## V12AsP6 in P-6
DFT-PBE results
formation energy: -0.80 eV/atom

## beta-indium monoselenide
LDA (VWN) results
remark: doubtful: it includes the strain energy of another functional's geometry
energy relative to the R3m structure: 2.03 meV/atom

## rutile HfO2 in P42/mnm
SCAN results
remark: doubtful: it includes the strain energy of another functional's geometry
formation energy: -3.88 eV/atom
experimental value: HfO2 (phase not stated): formation enthalpy = -1118 kJ/mol (298 K)

## ZrTi2S6 in P-3m1
rev-vdW-DF2 results
density: 3.487 g/cm³
mean distance to the nearest neighbour: 2.475 Å
lattice constant a: 3.491 Å
lattice constant c: 17.12 Å
mean distance from the Ti site to its 6 nearest neighbours: 2.444 Å

## InGaNSb in Pmc2_1
DFT-PBEsol results
density of states within about 0.2 eV of the Fermi level: 0.127 states/eV per atom

## Ge2Sb2S2Te3 in Cm
DFT (r2SCAN) results
hole mass (harmonic mean over directions): 0.176 m_e

## TiTaMoCo9 in P4mm
SevenNet-0 (machine-learned potential) results
lowest optical phonon at the zone centre (negative if imaginary): 78.91 cm⁻¹

## Hg3SO6 in P3121, +1.2% biaxial strain in the (0001) plane
r2SCAN+D3(BJ) results
lattice constant a: 7.183 Å
lattice constant c: 9.860 Å
density: 8.253 g/cm³
mean distance to the nearest neighbour: 1.799 Å
shortest distance from O to its first shell of neighbours: 1.474 Å
longest distance from O to its first shell of neighbours: 2.154 Å
experimental value: unstrained Hg3SO6 (trigonal, P3121): density = 8.32 g/cm³ (experimental density); unstrained Hg3SO6 (P3121): a = 7.043, c = 10.017 Å

## In2GaAlS6 in P-6m2
HSE06@PBE results
calculated smallest direct gap: 1.314 eV

## InGaAsP in Pmm2
DFT-PBE results
remark: without LO-TO splitting
highest zone-center phonon frequency: 306 cm-1

## Zn2PtGa in F-43m
DFT-PBE results
formation energy: -0.24 eV/atom

## B2 thorium monophosphide
DFT (r2SCAN) results
volume: 22.5 Å³/atom
experimental value: ThP (Fm-3m): volume = 24.80 Å³/atom (diffraction)

## violarite (FeNi2S4) in Fd-3m, +1.5% biaxial strain in the (111) plane
DFT-PBEsol results
density of states within about 0.4 eV of the Fermi level: 0.558 states/eV per atom
energy relative to the unstrained cell: 3.794 meV/atom
mean in-plane stress, positive in tension: 2.809 GPa

## Co4Al3Fe in P4/mmm, +2% biaxial strain parallel to (100)
DFT (LDA) results
calculated band gap: 0.00 eV

## Sr4Al2TaNbO12 in I4/mmm
HSE06@PBE results
calculated band gap: 2.77 eV

## SnGe7 in P-43m
DFT (r2SCAN) results
Vickers hardness (empirical estimate): 7.210 GPa
longitudinal speed of sound in a polycrystal: 4.908 km/s
transverse speed of sound in a polycrystal: 2.987 km/s
elastic Debye temperature: 339.1 K